Computed values

| Crystal | Space group | Case | Functional | Volume [Å³/atom] | experiment |
|---|---|---|---|---|---|
| LaCo2B2 | I4/mmm | - | r2SCAN | 13.2 | - |
| wurtzite zinc sulfide | - | - | PBE | 20.1 | volume = 19.81 Å³/atom (diffraction) |
| CoNiSi4 | C2/m | -1.5% biaxial strain parallel to (010) | LDA | 12.1 | - |
| Sn4S5Se2Te | Cm | +1.5% biaxial strain parallel to (001) | PET-MAD-S 1.6 (machine-learned potential) | 26.4 | - |
| TaGe2 (tantalum digermanide) | I4/mmm | pressurized to 9 GPa | PBE | 16.9 | TaGe2 (P6222) at ambient pressure: volume = 15.79 Å³/atom (diffraction) |
| SnZn4S5 | R3m | - | PBE | 21.5 | - |
| ZrNbNi2 | Pm | [010] axis strained uniaxially by -3.6% | r2SCAN | 15.4 | - |
| K2AgInCl6 | Fm-3m | - | PET-OMAD-S (machine-learned potential) | 27.0 | - |
| NbZr3O8 | P-4m2 | at 1.5 GPa | SevenNet-0 (machine-learned potential) | 11.5 | - |
| tetragonal lanthanum oxychloride | P4/nmm | -3% biaxial strain parallel to (001) | AM05 | 18.7 | unstrained LaOCl (P4/nmm): volume = 19.47 Å³/atom (293 K, diffraction) |
| Ga2AsBi | P3m1 | [1-100] axis strained uniaxially by -1% | PBE | 28.3 | - |
| HfVTi2O8 | Cmmm | -0.8% uniaxial strain along [100] | SevenNet-0 (machine-learned potential) | 11.1 | - |
| SrGdMn2O5 | I4/mmm | - | PBE+U | 13.5 | - |
| Pb2ZrTiO6 (PZT 50/50) | Pmm2 | +1% biaxial strain parallel to (010) | LDA | 13.3 | - |
| BaSr2Ti3O9 | P4/mmm | -1.5% uniaxial strain along [110] | PET-OMat-S (machine-learned potential) | 12.4 | - |
| NbVMo2S8 | P-6m2 | - | rVV10 | 18.7 | - |
| PtNiGe | P63/mmc | pressurized to 10 GPa | PET-OMat-S (machine-learned potential) | 13.1 | - |
| Fe7Co6Ni | P2/m | - | PET-OMat-S (machine-learned potential) | 11.5 | - |
| CGeSi10 | Cm | - | GFN1-xTB (tight binding) | 20.2 | - |
| Li6CSe | P-6m2 | - | r2SCAN | 13.1 | - |
| Ti2HfCN2 | Imm2 | [100] axis strained uniaxially by +1% | PBEsol | 10.3 | - |
| GeSi2 | P-3m1 | +2.4% uniaxial strain along [1-100] | PET-MAD-S 1.6 (machine-learned potential) | 21.2 | - |
| ZrGeH3 | Cmcm | - | PBE | 10.4 | - |
| SiSn | Pmma | -1.2% biaxial strain parallel to (100) | GFN1-xTB (tight binding) | 26.5 | - |
| chalcopyrite MgSiN2 | I-42d | - | PBEsol | 10.6 | - |
| Li6CoCl8 | Fm-3m | - | PET-OMat-S (machine-learned potential) | 18.2 | volume = 17.99 Å³/atom (diffraction) |
| NbWTi2O8 | P2/m | - | PBE | 11.2 | - |
| rock-salt ZnO | Fm-3m | - | PBEsol | 9.8 | ZnO (P63mc): volume = 11.90 Å³/atom (293 K, diffraction) |
| Hf2Ge | I4/mcm | - | PBEsol | 18.7 | - |
| GaAlP2 | P-4m2 | -0.8% biaxial strain in the (100) plane | PBEsol | 20.1 | - |
| TaS (tantalum monosulfide) | P-6m2 | - | LDA | 14.7 | - |
| Nowotny–Juza lithium zinc phosphide | - | [001] axis strained uniaxially by +1% | PET-OMat-S (machine-learned potential) | 15.9 | unstrained LiZnP (F-43m): volume = 16.08 Å³/atom (diffraction) |